{"formula": "Cs₂MgSnTe₄", "sg": "I4̄2m", "xc": "r²SCAN+rVV10", "magnetization M [μ_B/atom]": 0.00}
{"formula": "LiI", "sg": "P63mc", "case": "gap: G0W0", "xc": "the Bethe-Salpeter equation (on r²SCAN's bands, from G0W0's gap)", "calculated excitation energy of the lowest bright exciton (using the G0W0 quasiparticle gap) [eV]": 6.12}
{"formula": "Ba3Ga5", "sg": "P63/mmc", "xc": "DFT-r2SCAN", "cell volume per atom [Å3/atom]": 27.7}
{"formula": "NaTl(SO₄)₂(1 0 1̄)", "sg": "C2/m", "case": "atoms: as cut", "xc": "r²SCAN+rVV10", "ionisation potential from a semi-local functional [eV]": 7.95, "semi-local DFT electron affinity (EA) [eV]": 5.32}
{"formula": "WZ AlAs", "xc": "HSE06+D3", "ΔH_f [eV atom⁻¹]": -0.54, "expt.": "AlAs (F-43m): formation enthalpy -116.32 kJ/mol (298.15 K)"}
{"formula": "Hf₂TiSi₂(2 1 1)", "sg": "P4/mbm", "xc": "DFT-PBEsol", "work function [eV]": 4.02}
{"formula": "Ag₂SnSe₂S", "sg": "Cmc2₁", "xc": "DFT-HSE06", "calculated minimum direct energy gap [eV]": 0.85, "calculated E_gap with SO coupling [eV]": 0.80}
{"formula": "Sc₃Sb₂S", "sg": "P3̄m1", "xc": "r²SCAN+rVV10", "ΔH_f [eV atom⁻¹]": -1.42}
{"formula": "RbHoCdSe3", "sg": "Cmcm", "xc": "r²SCAN+rVV10", "ΔH_f [eV atom⁻¹]": -1.58}
{"formula": "AcAs5", "sg": "P21/m", "xc": "DFT-r2SCAN", "ΔH_f [eV atom⁻¹]": -0.61}
{"formula": "alpha-TeO2", "sg": "P41212", "xc": "DFT-HSE06", "ΔH_f [eV atom⁻¹]": -0.93, "expt.": "formation enthalpy -77.75 kcal/mol, or -1.124 eV/atom (298 K)"}
{"formula": "Sc2GeSe", "sg": "R-3m", "case": "(10-14) surface", "xc": "RPBE", "remark": "on (10−14), O next to Sc, H to Ge and Sc", "RPBE activation energy for H₂O dissociation from the gas phase [eV]": 0.01, "RPBE energy barrier for H₂O dissociation from the molecularly adsorbed state [eV]": 0.60, "transition-state energy E_TS for dissociative adsorption of H₂O with the RPBE functional [eV]": 0.01, "dissociative chemisorption energy of H₂O with fragments on neighbouring sites at the RPBE level [eV]": -0.65}
{"formula": "CsDyZnO₃", "sg": "Cmcm", "xc": "DFT-r2SCAN", "ε_∞ (polaron model input)": 3.45}
{"formula": "CaO₂", "sg": "Pa3̄", "xc": "DFT-r2SCAN", "volumetric mass density [g/cm3]": 3.02, "decomposition energy (negative if stable) [meV/atom]": 67, "cohesive energy per atom [eV atom⁻¹]": 4.68, "expt.": "CaO2 (I4/mmm): density 3.23 g/cm³"}
{"formula": "Ba₃ZnRu₂O₉", "sg": "P6₃/mmc", "xc": "DFT-r2SCAN", "cell volume per atom [Å3/atom]": 13.7}
{"formula": "Sr₂CaAlO₄F", "sg": "Fmmm", "xc": "DFT-HSE06", "calculated minimum direct energy gap [eV]": 6.50}
{"formula": "HfGe₂O₆", "sg": "P4₂/mnm", "xc": "r²SCAN+rVV10", "shear modulus [GPa]": 128, "Young's modulus [GPa]": 328}
{"formula": "Ta₅₃Sn", "sg": "Pm3̄m", "case": "no spin", "xc": "DFT-r2SCAN", "cell volume per atom [Å3/atom]": 18.1}
{"formula": "Sr₂GeSe₄", "sg": "Ama2", "xc": "DFT-HSE06", "calculated minimum direct energy gap [eV]": 2.70, "calculated E_gap with SO coupling [eV]": 2.59, "expt.": "band gap 2.0 eV (optical)"}
{"formula": "scheelite-type ScVO4", "sg": "I41/a", "case": "Ca on Sc's site", "xc": "the study of a defect in HSE06 (with r²SCAN's lattice and size correction)", "E_C − E_D (HSE06) [eV]": 3.14, "E_A − E_VBM of the defect (HSE06) [eV]": 0.96}
{"formula": "BaFeF₄", "sg": "Cmc2₁", "case": "start: r²SCAN", "xc": "spin-polarised G0W0 from r²SCAN (with r²SCAN+U's spin-orbit coupling added)", "G0W0 quasiparticle band gap including spin-orbit coupling (r2SCAN starting point) [eV]": 5.23, "energy separation between spin-up and spin-down conduction band minima from single-shot GW on r2SCAN with SOC [eV]": 0.00, "r2SCAN+G0W0+SOC separation between the conduction band edge and the lowest unoccupied d state [eV]": 0.08}
{"formula": "Ag4TeSe2", "sg": "P1", "case": "(001) surface", "xc": "r²SCAN+rVV10", "remark": "perhaps lowered by a distortion", "surface energy σ [J/m²]": 0.49}
{"formula": "CaNi₃ZnAl", "sg": "P6̄m2", "xc": "DFT (LDA)", "magnetization M [μ_B/atom]": 0.00}
{"formula": "FeCo₅", "sg": "Cmmm", "xc": "DFT-r2SCAN", "area-weighted mean surface energy from the Wulff construction [J/m²]": 2.57, "flatness of the Wulff construction": 1.03, "elongation of the equilibrium crystal shape": 1.04, "sphericity (Wulff construction)": 0.95, "formation energy of a 5 nm nanoparticle [eV atom⁻¹]": 0.158}